Simulation summary

Crystal & Space group & System & lab value & Theory & Result \\
\hline
orthorhombic Si2CN4 & Aea2 & - & a = 5.44, b = 13.58, c = 4.81 Å (powder, diffraction, on the paper's own axes) & PBEsol & cell parameter a 5.503 angstrom; unit-cell edge length b 13.98 angstrom; length of lattice vector c 4.867 angstrom; ρ 2.203 g cm⁻³; ⟨d_NN⟩ 1.496 angstrom; d_min(Si–first shell) 1.693 angstrom \\
half-Heusler LiAuSb & - & - & a = 6.328 Å (ordered ternary Zintl phase, fcc) & r2SCAN & cell parameter a 6.370 angstrom; ρ 8.368 g cm⁻³; ⟨d_NN⟩ 2.758 angstrom \\
orthorhombic In2Ga2N3As & Pmm2 & +1% biaxial strain in the (100) plane & - & PBEsol & cell parameter a 3.530 angstrom; unit-cell edge length b 7.140 angstrom; length of lattice vector c 5.067 angstrom; ρ 6.319 g cm⁻³; ⟨d_NN⟩ 2.119 angstrom; d_min(N–first shell) 2.043 angstrom \\
Hf2Zr3Ga & P-6m2 & - & - & PBEsol & cell parameter a 3.155 angstrom; length of lattice vector c 14.77 angstrom; ρ 9.136 g cm⁻³; ⟨d_NN⟩ 3.032 angstrom \\
hexagonal tantalum digermanide (TaGe2) & P6222 & - & a = 4.948 Å (CrSi2 type), density 11.28 g/cm³ (CrSi2 type, pycnometric) & PBEsol & cell parameter a 4.944 angstrom; length of lattice vector c 6.739 angstrom; ρ 11.39 g cm⁻³; ⟨d_NN⟩ 2.655 angstrom; d_min(Ge–first shell) 2.649 angstrom; d_max from Ge to its first coordination shell 2.877 angstrom \\
TaNbO4 & P-421m & - & - & PBE & cell parameter a 4.966 angstrom; length of lattice vector c 5.836 angstrom; ρ 7.795 g cm⁻³; ⟨d_NN⟩ 2.028 angstrom; d_min(Ta–first shell) 2.026 angstrom; d_max from Ta to its first coordination shell 2.070 angstrom \\
rhombohedral KMnAl10O17 & R3m & - & - & PBE+U & cell parameter a 5.685 angstrom; length of lattice vector c 34.78 angstrom \\
beta-GaS & P63/mmc & -2.25% biaxial strain in the (0001) plane & unstrained GaS (hexagonal (lamellar), P63/mmc): density 3.86 g/cm³; unstrained GaS (α, hexagonal, P63/mmc): a = 3.59, c = 15.44 Å & PBE+D3(BJ) & cell parameter a 3.506 angstrom; length of lattice vector c 15.58 angstrom; ρ 4.077 g cm⁻³; ⟨d_NN⟩ 2.318 angstrom; d_min(S–first shell) 2.318 angstrom; d_max from S to its first coordination shell 2.318 angstrom \\